Calculated properties

MgZnO2 (R-3m) by RPBE => calculated smallest direct gap 2.670 eV [experimental value: MgZnO2 (alloy, P63mc): band gap = 4.5 eV (film)]
Al₃AsSb₂ (P3m1, #156) by PBE0@PBE => calculated smallest direct gap 1.735 eV
SnSi5C6 (P3m1), -1% uniaxial strain along [1-100] by HSE06@PBE => calculated smallest direct gap 3.351 eV
CdHgI4 (P-4m2) by HSEsol => calculated smallest direct gap 2.306 eV
InAl₅As₆ (P3m1, #156), +3.6% shear strain between [1-100] and [11-20] by HSE06@PBE => calculated smallest direct gap 1.677 eV
Ca2OF2 (Cmmm) by DFT-LDA => calculated smallest direct gap 3.140 eV
Cs₂K₃CuO₂Te (P-4m2, #115) by r2SCAN meta-GGA => calculated smallest direct gap 1.129 eV
Cs₃PtF₅ (P4/mbm, #127) by HSE06@PBE => calculated smallest direct gap 4.926 eV
ZrTi₂SnS₈, ultrathin sheet, +4% biaxial strain in its plane by PBEsol+SOC => calculated smallest direct gap 0.745 eV
KTlCl₂ (P-3m1, #164) by PBE0 => calculated smallest direct gap 5.421 eV
GaBAs2 (R3m), +2% biaxial strain in the (10-10) plane by HSE06 hybrid DFT (remark: doubtful: the step to a band edge, which was taken from another method's bands, may not hold here) => calculated smallest direct gap 0.774 eV
SrBaO2 (R-3m), at 4 GPa by AM05 => calculated smallest direct gap 2.409 eV
CuTe2I (P21/c) by r2SCAN+D3(BJ) => calculated smallest direct gap 1.015 eV [experimental value: optical gap = 1.2 eV (single crystal, 298 K, spectral reflectance)]
AlN (F-43m), +2.25% biaxial strain in the (111) plane, other dimensions held by DFT (PBEsol) => calculated smallest direct gap 3.564 eV [experimental value: AlN (F-43m): smallest direct gap = 5.93 eV (film, spectroscopic ellipsometry)]
CuAu-ordered GaAlN₂ (P-4m2, #115), +4.5% shear strain between [110] and [001] by HSE06@PBE => calculated smallest direct gap 4.036 eV
YInGa₂O₆ (P-3m1, #164) by PBE0 => calculated smallest direct gap 4.567 eV
SrGa₂TiO₆ (P4/mmm, #123) by HSE06 hybrid DFT => calculated smallest direct gap 1.655 eV
ScInAl₂N₄ (Pm, #6) by PW91 => calculated smallest direct gap 2.314 eV
CsNaNiF₆ (F-43m, #216) by PBE+U => calculated smallest direct gap 2.610 eV
CaCd2As2 (P-3m1), -1.5% biaxial strain in the (0001) plane by HSE06@PBE => calculated smallest direct gap 0.851 eV
rorisite (CaFCl), +3.6% biaxial strain in the (100) plane by GW (G₀W₀@PBE) => calculated smallest direct gap 8.334 eV
CdSbS₂Br (C2/m, #12) by HSE06@PBE => calculated smallest direct gap 2.319 eV
NaLaZr₂O₆ (P4/mmm, #123) by DFT (PBE) => calculated smallest direct gap 3.351 eV
W₃MoO₁₂ (Cm, #8) by HSE06@PBE => calculated smallest direct gap 2.796 eV
α-LiBO₂, -1.5% biaxial strain in the (001) plane, other dimensions held by HSE06@PBE => calculated smallest direct gap 7.606 eV [experimental value: unstrained LiBO2 (P21/c): optical gap = 7.56 eV (vacuum-UV transmission cutoff)]
Janus SnSSe by HSE06 hybrid DFT => calculated smallest direct gap 1.842 eV
Pb₂TiSnO₆ (Amm2, #38) by DFT (PBE) (remark: doubtful: the cell's symmetry or starting geometry may have kept it from a lower structure) => calculated smallest direct gap 2.241 eV
KLiSe2 (P63/mmc) by GW (G₀W₀@PBE) => calculated smallest direct gap 1.466 eV
HfSSe, sheet, +2.4% biaxial strain in its plane by DFT (PBEsol) => calculated smallest direct gap 0.902 eV
BaSrHfZrO₆ (Pmmm, #47) by HSE06@PBE => calculated smallest direct gap 5.329 eV
Al₄Se₃S (P3m1, #156), -1.5% biaxial strain in the (0001) plane by PBEsol+D3 => calculated smallest direct gap 2.299 eV
InZnSiN₃ (Cc, #9), +2.4% biaxial strain in the (001) plane by GLLB-SC => calculated smallest direct gap 2.917 eV